Computed values

According to r²SCAN+rVV10, Sb5TiU3 (space group P6_3/mcm) has a mean atomic volume of 25 Å³/atom.
According to r²SCAN+rVV10, Ag2S3Te (space group P-1) has a ΔE_f of -0.1 eV per atom.
At the optB86b-vdW level, antimony telluroiodide (space group C2/m) shows a reaction energy for release of solid iodine of 0.49 eV per I atom.
According to DFT (r2SCAN), Cu3MnNa4O12 (space group Cm) has a mean atomic volume of 15 Å³/atom.
According to HSEsol, In4SnTeBr4 (space group I4/m) has a magnetization M of 0.0 μB per atom.
At the DFT (r2SCAN) level, phi-AgIn2 shows a density of 8.33 g/cm3, an energy above the convex hull of competing phases of 19 meV/atom, an E_coh of 2.60 eV per atom and a density of states at the Fermi level of 0.38 per eV per atom.
At the G0W0 with the Bethe-Salpeter equation (from r²SCAN) level, antifluorite sodium sulfide shows a theoretical optical bandgap at the G0W0/BSE level of 4.32 eV, a G0W0-BSE energy of the first direct exciton of 4.32 eV and a theoretical exciton binding energy included in the optical gap of 0.46 eV.
According to DFT (r2SCAN), magnesium silicon nitride (space group R-3m) has a magnetization M of 0.0 μB per atom.
According to DFT (PBE), zircon-type holmium chromate has a B_0 of 130 GPa.
According to DFT (r2SCAN), PmMg12Bi9 (space group Immm) has a ΔE_f of -0.3 eV per atom.
At the hybrid DFT (HSE06) level, cesium tetrafluoroborate (space group P4/nmm) shows a mean atomic volume of 18 Å³/atom. Experiment gives CsBF4 (Pnma) a volume of 18.12 Å³/atom (diffraction).
According to DFT (r2SCAN), GaH2V3 (space group Ama2) has a mean atomic volume of 10 Å³/atom.